First-principles data

compound & space group & system & theory & remark & result & experiment \\
\hline
monoclinic Cu2 O3 Se1 V1 & Cm & - & LDA+U & - & largest spin moment on one atom 0.277 μB & - \\
spinel Ni$_{2}$GeO$_{4}$ & - & P = 7.5 GPa & PBEsol+SOC & - & largest spin moment on one atom 1.539 μB; largest orbital moment on one atom, in size 0.138 μB & Ni2GeO4 (cubic, Fd-3m) at ambient pressure: ordered moment = 2.2 μB (for Ni, 4.2 K) \\
CuSiO3 & Pmma & -2.4% biaxial strain in the (001) plane, other dimensions held & r²SCAN+D3(BJ) & not the ground state & largest spin moment on one atom 0.693 μB; energy relative to the unstrained cell 10.88 meV/atom; mean in-plane stress, positive in tension -6.288 GPa & - \\
rhombohedral C$_{6}$H$_{18}$Cr$_{2}$N$_{12}$ & R$\bar{3}$ & P = 1 GPa & PBEsol+SOC & - & largest spin moment on one atom 2.905 μB; largest orbital moment on one atom, in size 0.024 μB & - \\
double perovskite Ba$_{2}$NiMoO$_{6}$ & - & - & HSE06 hybrid DFT & - & largest spin moment on one atom 1.746 μB; median energy of the optical transitions 9.068 eV & ordered moment = 2.04 μB (for Ni, neutron powder diffraction) \\
tetragonal Ag1 Gd1 O1 S1 & P4/nmm & - & DD-r²SCANH & - & largest spin moment on one atom 6.938 μB & - \\
tetragonal Mg7 Ni1 O8 & P4/mmm & - & HSE06 hybrid DFT & - & largest spin moment on one atom 1.730 μB & - \\
MgNi2O3 & C2/m & - & GAM & - & largest spin moment on one atom 1.543 μB & - \\
orthorhombic Co1 Mg2 O3 & Immm & - & HSE06 hybrid DFT & not the ground state; doubtful: a reported test of magnetic order or of stability may not show what is said of it & largest spin moment on one atom 2.669 μB & - \\
Cr3GaHfSe8 & R3m & spins parallel & HSE06 hybrid DFT & - & largest spin moment on one atom 3.087 μB & - \\
hexagonal Br3 Rb1 Ti1 & P6$_{3}$/mmc & -2.4% (11$\bar{2}$0) biaxial strain & r2SCAN meta-GGA & doubtful: the k-mesh, or the interpolation on it, may be too coarse & largest spin moment on one atom 1.091 μB & - \\
tetragonal Mn1 Na3 O4 & I$\bar{4}$2m & - & PBEsol+SOC & - & largest spin moment on one atom 1.597 μB; largest orbital moment on one atom, in size 0.030 μB & - \\